DFT results

Task: estimate the HSE06+D3(BJ) result for In2S3 (Pbam, No. 55).
Answer: theoretical VBM–CBM gap 2.1 eV
Measurements on In2S3 (beta, tetragonal, I41/amd) find a band gap of 2.0 eV (single crystal, optical absorption).

Q: What does BEEF-vdW give for a neutral Nb vacancy (site 1 of 2) in HfTa3Nb2N6 (P3m1) (48-atom cell, from the pure elements) (remark: doubtful: it includes the strain energy of another functional's geometry)?
A: The defect formation enthalpy ΔHf is 1.8 eV.

Q: What does r²SCAN+rVV10 give for a platinum dopant on a rhodium site in La2RhZn3 (Pmm2, No. 25) (1 in 4)?
A: The density of states N(E) averaged over approximately EF ± 0.4 eV is 0.703 states/eV per atom.

Task: estimate the DFT-HSE06 result for a titanium dopant on an yttrium site in Y2C3N6 (R-3c, No. 167) (1 in 8) (remark: doubtful: it includes the strain energy of another functional's geometry).
Answer: substitutional energy 2.4 eV